orthorhombic Ga (elemental gallium) [Cmce], +1% biaxial strain in the (100) plane
functional: PBE
remark: doubtful: the k-mesh, or the interpolation on it, may be too coarse
average volume per atom: 20.6 Å3/atom
lab value: unstrained Ga (Cmce): volume 19.47 Å³/atom (diffraction)

In2Ga2AlAs5 [R3m], +2% uniaxial strain along [1-100]
functional: PBE
average volume per atom: 26.3 Å3/atom

tetragonal CrTaN₂ [P4/mmm], spins ferromagnetic
functional: LDA
average volume per atom: 9.5 Å3/atom

CdO [P42/mnm]
functional: PET-MAD-S 1.6 (machine-learned potential)
average volume per atom: 16.9 Å3/atom
lab value: CdO (Fm-3m): volume 12.94 Å³/atom (diffraction)

monoclinic Rb₂Mg₈YLuSb₈ [C2/m], -1% biaxial strain in the (001) plane
functional: PBEsol
average volume per atom: 28.6 Å3/atom

scheelite-type potassium tetraoxotechnetate(VII), at 6 GPa
functional: PBE
average volume per atom: 15.1 Å3/atom
lab value: KTcO4 (I41/a) at ambient pressure: volume 16.99 Å³/atom (diffraction)

orthorhombic Zr₄CN₃ [Pmmm], at 3 GPa
functional: PBEsol
average volume per atom: 11.9 Å3/atom

orthorhombic CuSn₄ [Ccce]
functional: MACE-MPA-0 (machine-learned potential)
average volume per atom: 24.6 Å3/atom

tetragonal ScCo₆InN₂ [P4/mmm]
functional: PBEsol
average volume per atom: 10.9 Å3/atom

orthorhombic GeSiO₄ [Cmmm], -3% biaxial strain in the (001) plane
functional: rigid-ion Morse (force field)
average volume per atom: 8.5 Å3/atom

Cs3Sb [Fm-3m], at 2 GPa
functional: PET-OMat-S+D3(BJ) (machine-learned potential)
average volume per atom: 42.0 Å3/atom

tetragonal RbSrBr₂I [P4/mmm]
functional: PBE+D3(BJ)
average volume per atom: 44.6 Å3/atom

monoclinic Al₃PAsSb [Cm]
functional: PBE+D3(BJ)
average volume per atom: 23.8 Å3/atom

cubic TiNbCl₆ [Fm3̄m]
functional: PBE
average volume per atom: 28.3 Å3/atom

TiHfSiGe [Pmm2]
functional: PBEsol
average volume per atom: 16.3 Å3/atom

rhombohedral Fe₂CoNi [R3m]
functional: EAM (force field)
average volume per atom: 11.3 Å3/atom